TPSS predicts that Ga2AlInAs3Sb [Pmm2] has a density of states within about 0.4 eV of the Fermi level of 0.025 states/eV per atom.

rSCAN predicts that honeycomb Na$_2$IrO$_3$ has a density of states within about 0.4 eV of the Fermi level of 0.351 states/eV per atom, a spin polarisation near the Fermi level of -69.29 % and a largest spin moment on one atom of 0.610 μB. When it is measured, the ordered moment is 0.22 μB (for Ir, at a low temperature, by neutron diffraction, on a single crystal).

revPBE predicts that a neutral Si interstitial in CoSi2 [R-3m] (under -2.25% of biaxial strain in the (111) plane, 24-atom cell) has a density of states within about 0.4 eV of the Fermi level of 0.216 states/eV per atom.

LDA predicts that WNbS$_2$Se$_2$ [P3m1, No. 156] has a density of states within about 0.4 eV of the Fermi level of 0.386 states/eV per atom.

PBEsol gives a sheet of NbW3S4Se4 a density of states within about 0.4 eV of the Fermi level of 0.423 states/eV per atom.

LDA gives Ni-site Pd in Heusler MnNi$_2$Sb (1 in 16) a density of states within about 0.4 eV of the Fermi level of 0.590 states/eV per atom, a spin polarisation near the Fermi level of -12.81 %, a net spin moment of the cell of 31.07 μB and a largest spin moment on one atom of 3.422 μB.

r2SCAN+SOC gives Zr-site W in C14 ZrOs$_2$ (1 in 12) a density of states within about 0.4 eV of the Fermi level of 0.849 states/eV per atom.

PBEsol gives Ni$_2$GaAl [P4/mmm, No. 123] a density of states within about 0.4 eV of the Fermi level of 0.450 states/eV per atom.